First-principles data

According to LAK, FePtPdNi (Pmmm) (-1.5% biaxial strain in the (010) plane) has a calculated VBM–CBM gap of 0.00 eV. According to GW (G₀W₀@PBE), CuAu-type In0.5Ga0.5P has a calculated VBM–CBM gap of 1.34 eV. In experiments on In0.5Ga0.5P (alloy, F-43m), the band gap is 1.9 eV (298 K, direct, random alloy (disordered Ga/In)). According to DFT-HSE06, Ca2TiRuO6 (#123) has a calculated VBM–CBM gap of 0.00 eV. According to DFT-HSE06, Cs2S3 (Cmc21) (+2% biaxial strain in the (010) plane, other dimensions held) has a calculated VBM–CBM gap of 2.40 eV. At the DFT-HSE06 level, HgCdSe2 (P3m1) (at 1 GPa) shows a calculated VBM–CBM gap of 0.23 eV. According to DFT-PBEsol, TlTaS3 (#62) has a calculated VBM–CBM gap of 0.18 eV. Experiment gives TlTaS3 (Pnma) a band gap of 0.78 eV (chain structure of edge-sharing double octahedra, powder, optical measurement). According to PBE+U, Li3V3NbO8 (#12) has a calculated VBM–CBM gap of 0.00 eV. According to HSE06@PBE, ordered GaP0.875As0.125 (#216) (+0.75% equibiaxial strain in (111)) has a calculated VBM–CBM gap of 2.02 eV. At the GW (G₀W₀@PBE) level, PbGeTi2O6 (#107) shows a calculated VBM–CBM gap of 2.81 eV. At the DFT-PBE level, Ru2RhNiAl4 (#166) (ε_[0001] = -3%, uniaxial) shows a calculated VBM–CBM gap of 0.00 eV. At the DFT-r2SCAN level, Y2AlN3 (#186) shows a calculated VBM–CBM gap of 2.21 eV. At the DFT-PBEsol level, KBiTi2O6 (#225) (at 8 GPa) shows a calculated VBM–CBM gap of 1.57 eV. When K0.5Bi0.5TiO3 (alloy, P4mm) at ambient pressure is measured, the optical gap is 3.01 eV (ceramic, direct, UV-visible). According to DFT-PBEsol, SrScCuS3 (#63) (lattice fixed to that of SrLuCuS3) has a calculated VBM–CBM gap of 0.90 eV. In the lab, unstrained SrScCuS3 (Cmcm) shows a band gap of 2.24 eV (powder, diffuse reflectance). According to DFT-PBEsol, a free-standing 2D crystal of CuTe2Cl has a calculated VBM–CBM gap of 0.91 eV. According to LAK, TaWS4 (#187) has a calculated VBM–CBM gap of 0.00 eV. According to DFT-r2SCAN, ordered Hf0.5Zr0.5Se2 (#164) (+1% equibiaxial strain in (0001)) has a calculated VBM–CBM gap of 0.45 eV.